Crystal; Space group; System; Method; Remark; Result; expt.
InGa4P2As3; R3m; -; DFT (PBEsol); -; "elastic stiffness coefficient c13 35.44 GPa; elastic stiffness coefficient c33 146.0 GPa; elastic stiffness coefficient c44 36.70 GPa; polycrystalline Poisson's ratio ν (Hill average) 0.254; Vickers hardness (empirical model) 6.302 GPa; longitudinal sound speed in the polycrystalline material 5.041 km/s"; -
ordered GaP0.25As0.5Sb0.25; No. 82; -; r²SCAN+rVV10; -; V/N 23.2 Å³/atom; -
Ag3SiF7; No. 8; -; QSGW; -; theoretical bandgap energy 5.35 eV; -
ordered BiSbS1.5Te1.5; No. 166; under +6.75% shear between [1-100] and [0001]; r²SCAN+D3(BJ); -; "strain energy 9.005 meV per atom; shear stress component 1.497 GPa"; -
YLaNi4Ga2; No. 187; -; DFT (PBEsol); -; "elastic stiffness coefficient c33 112.5 GPa; elastic stiffness coefficient c44 26.18 GPa; polycrystalline Poisson's ratio ν (Hill average) 0.322; longitudinal sound speed in the polycrystalline material 4.428 km/s; polycrystalline transverse sound velocity 2.270 km/s; Debye temperature from elastic constants 295.8 K"; -
MoO3-II; P21/m; -; MS-B86bl; -; theoretical Eg^dir 3.071 eV; MoO3 (orthorhombic alpha-MoO3, Pnma): smallest direct gap 3.2 eV (nanostructure, diffuse reflectance spectroscopy)
ScTaO4; No. 119; -; PET-OMAD-S (machine-learned potential); -; bulk elastic modulus 172 GPa; -
zinc blende HgTe; -; -1% uniaxial strain parallel to [111]; rev-vdW-DF2; without LO-TO splitting; highest phonon wavenumber at q = 0 (without LO–TO splitting) 105 1/cm; HgTe (zinc blende, F-43m): highest zone-centre phonon 116 cm⁻¹ (film, 1.5 K, resonant Raman scattering)